Computed values

hexagonal-diamond Ge [P63/mmc] (+4.5% shear strain between [1-100] and [0001]) was studied in GGA-PBE, where its strain energy per atom equals 5.417 meV per atom and its stress in shear equals 1.611 GPa.
Within rigid-ion Morse (force field), rutile titania is found to have a c$_{44}$ of 134.8 GPa and a ν$_H$ of 0.257. Measurements on TiO2 (P42/mnm) find a C44 of 125 GPa (rutile, single crystal, 293 K) and a Poisson's ratio of 0.27 (rutile, ceramic, fully dense).
Within EAM (force field), Fe2Co3Ni3 [P4mm] is found to have a c$_{44}$ of 107.5 GPa.
Within DFT-LDA, Ga$_2$O$_2$Se [I4/mmm] is found to have a ΔH$_f$ of -1.18 eV per atom.
face-centered cubic platinum was studied in SevenNet-l3i5 (machine-learned potential), where its V/N equals 15.7 A^3/atom. In the lab, it shows a volume of 15.09 Å³/atom (diffraction).
Within HSE, HfGeZrTiO$_8$ [I$\bar{4}$] is found to have a calculated band-gap energy of 4.87 eV.
SnSiO$_4$ [F$\bar{4}$3m] was studied in DFT-LDA, where its isotropic shear modulus μ (Hill approximation) equals 25.28 GPa, its VRH-averaged elastic modulus E equals 70.47 GPa, its c$_{11}$ equals 126.9 GPa, its c$_{12}$ equals 102.5 GPa and its c$_{44}$ equals 40.92 GPa.
SnSi$_4$Ge$_5$ [I$\bar{4}$] (uniaxially strained by +0.8% along [001]) was studied in DFT-LDA, where its m$_e$* equals 0.25 m_0.
orthorhombic magnesium silicon nitride was studied in HSE06+D3(BJ), where its calculated minimum direct band gap equals 6.173 eV. Experiment gives MgSiN2 (Pna21) a smallest direct gap of 6.35 eV (film, optical transmittance).
Within r2SCAN+D3(BJ)-ATM, HfPtS$_2$Se$_2$ [P2/m] is found to have a m$_h$* (harmonic average over directions) of 0.605 m_0.
Cd$_2$ZnTe$_3$ [P6$_3$mc] was studied in GGA-PBE, where its relative energy taking the P3m1 atomic ordering with 33% unlike-species pairs as zero equals 0.040 meV per atom.
YScInN$_3$ [P$\bar{3}$m1] ((0001) in-plane biaxial strain of +1%) was studied in PET-OMAD-S (machine-learned potential), where its strain energy per atom equals 2.940 meV per atom and its mean in-plane stress σ$_∥$ (positive = tensile) equals 3.680 GPa.